Simulation summary

Formula	Space group	Case	Method	Volume [Å³ per atom]	observed
intermetallic PtAg₃	#194	initial structure: P63/mmc	r²SCAN+SOC	18	-
intermetallic CoIn₂	#225	-	PET-OMat-S (machine-learned potential)	20	CoIn2 (Fddd): volume = 18.46 Å³/atom (diffraction)
U2Co2Ga	P4/mbm	-	GGA-PBEsol	16	-
Pt2ZnSi2	C2/m	-	vdW-DF2	18	-
IrSn2	Fm-3m	-0.75% biaxial strain in the (110) plane	PET-MAD-S 1.6 (machine-learned potential)	21	unstrained IrSn2 (Fm-3m): volume = 21.22 Å³/atom (diffraction)
VTi₂Si₃C₆	#156	+2% uniaxial deformation along [112̄0]	r²SCAN+rVV10	12	-
CrSbO₄	#65	-	r²SCAN	11	-
intermetallic W₂MoCo₃	#25	P = 3 GPa	r²SCAN	13	-
silver gold cadmium oxide (Ag₃AuCd₂O₈)	#2	(010) in-plane biaxial strain of -2.4%	r²SCAN	12	-
WMoSe4	Cmm2	-	SCAN+rVV10	21	-
VW3	Immm	-2.4% biaxial strain in the (010) plane	SevenNet-l3i5 (machine-learned potential)	15	-
Sr₂PbB₃P₃O₁₅	#5	-	GGA-PBEsol	12	-
ordered Hf₀.₅Ti₁.₅N	#74	-	r²SCAN	13	-
TaAs2	C2/m	+2% biaxial strain in the (001) plane	MS-B86bl	18	-
ZnIrCl6	R-3	-	r²SCAN	21	-
Be3CdHg3S7	R3m	+0.5% uniaxial strain along [0001]	r²SCAN	21	-